Calculated properties

At the GGA-PBEsol level, Zr2AgGa3 [R-3m] shows an electronic density of states near the Fermi level (within about 0.2 eV) of 0.552 states/eV per atom.

According to HSE, BeCd$_{3}$S$_{2}$Te$_{2}$ [Pm] has a calculated minimum direct energy gap of 1.275 eV and a harmonic mean of the directional hole effective masses of 0.315 m_0.

According to HSE06+D3(BJ), C26H26S2 [P-1] (at 4 GPa) (remark: doubtful: the cell isn't fully relaxed) has an average volume per atom of 7.5 Å^3/atom. In the lab, C26H26S2 (P-1) at ambient pressure shows a volume of 9.44 Å³/atom (120 K, diffraction).

According to r²SCAN, BiIrS [P2$_{1}$3] (-3.6% uniaxial strain parallel to [001]) has a conduction-band effective mass of 0.41 m_0.